DFT results

In the lab, LiBr (Fm-3m) shows a zone-centre TO phonon of 170.9 cm⁻¹ (300 K). When rock-salt lithium bromide is calculated with PET-OMAD, harmonic, on a structure that the potential relaxed and DFT didn't, the Γ-point TO mode frequency is 177 1/cm.
In the lab, CdF2 (Fm-3m) shows a cohesive energy of 3.32 eV per atom (heats of formation). When fluorite cadmium difluoride (geometry: r2SCAN) is calculated with AFQMC, the atomization energy per atom is 3.44 eV/atom.
In experiments on Cu2CdGeS4 (Pmn21), the band gap is 2.05 eV (orthorhombic wurtzite-like, quoted from earlier experiment). When wurtzstannite copper cadmium germanium sulfide is calculated with OFR2, the calculated smallest direct gap is 0.57 eV.
We ran rVV10 on TbB4 in P4/mbm and found that its G (polycrystalline average) is 143 GPa, its aggregate Young's modulus is 339 GPa, its isotropic Poisson ratio ν is 0.185, its elastic stiffness c11 is 439 GPa, its elastic stiffness c12 is 78.3 GPa and its elastic stiffness c13 is 39.4 GPa.